Computed values

Within MEAM (force field), MoPt₄ (I4/m) (+1% biaxial strain in the (001) plane) (remark: without LO-TO splitting) is found to have a highest phonon wavenumber at q = 0 (without LO–TO splitting) of 179 1/cm.
Within PET-MAD-S 1.6 (machine-learned potential), BrC₂CsN₂ (R3̄m) (remark: without LO-TO splitting) is found to have a highest phonon wavenumber at q = 0 (without LO–TO splitting) of 2170 1/cm.
Ba2SrO3 (Immm) was studied in SevenNet-0 (machine-learned potential) (remark: without LO-TO splitting), where its highest phonon wavenumber at q = 0 (without LO–TO splitting) equals 309 1/cm.
tetragonal O₃RuSr (I4/mcm) (-1% biaxial strain in the (110) plane) was studied in GGA-PBEsol (remark: without LO-TO splitting), where its highest phonon wavenumber at q = 0 (without LO–TO splitting) equals 704 1/cm.
LaScGa2 (P4/mmm) was studied in BEEF-vdW (remark: without LO-TO splitting), where its highest phonon wavenumber at q = 0 (without LO–TO splitting) equals 194 1/cm.
C₃SiTiV (P3m1) was studied in GGA-PBEsol (remark: without LO-TO splitting), where its highest phonon wavenumber at q = 0 (without LO–TO splitting) equals 781 1/cm.
AsBSi₂ (I4̄2d) (+1% biaxial strain in the (100) plane) was studied in r²SCAN (remark: without LO-TO splitting), where its highest phonon wavenumber at q = 0 (without LO–TO splitting) equals 741 1/cm.
AsB₂In₂Sb₃ (P4̄m2) was studied in r²SCAN (remark: without LO-TO splitting), where its highest phonon wavenumber at q = 0 (without LO–TO splitting) equals 521 1/cm.
Within GGA-PBEsol, Sr3Lu2Ag2O5Se2 (I4/mmm) (remark: without LO-TO splitting) is found to have a highest phonon wavenumber at q = 0 (without LO–TO splitting) of 706 1/cm.
AlLiSe₂ (I4̄2d) was studied in r²SCAN (remark: without LO-TO splitting), where its highest phonon wavenumber at q = 0 (without LO–TO splitting) equals 383 1/cm.
VMoO2 (R-3m) was studied in AM05 (remark: without LO-TO splitting), where its highest phonon wavenumber at q = 0 (without LO–TO splitting) equals 629 1/cm.
NbMo2 (Cmcm) was studied in r²SCAN (remark: without LO-TO splitting), where its highest phonon wavenumber at q = 0 (without LO–TO splitting) equals 262 1/cm.
Experimentally, CuGaS2 (chalcopyrite, I-42d) has a highest zone-centre phonon of 372 cm⁻¹ (Raman spectroscopy). Within DFT-LDA, CuAu-ordered CuGaS₂ (remark: without LO-TO splitting) is found to have a highest phonon wavenumber at q = 0 (without LO–TO splitting) of 348 1/cm.
Within r²SCAN, S₂SeTe₃Zn₆ (P1) (remark: without LO-TO splitting) is found to have a highest phonon wavenumber at q = 0 (without LO–TO splitting) of 300 1/cm.
Within PET-OMat-S (machine-learned potential), Ca₂Sn (Fm3̄m) (on the lattice of Ca2Ge) (remark: without LO-TO splitting) is found to have a highest phonon wavenumber at q = 0 (without LO–TO splitting) of 199 1/cm.
Within GGA-PBEsol, GaSbSn (P3̄m1) (-3% uniaxial strain along [1-100]) (remark: without LO-TO splitting) is found to have a highest phonon wavenumber at q = 0 (without LO–TO splitting) of 240 1/cm.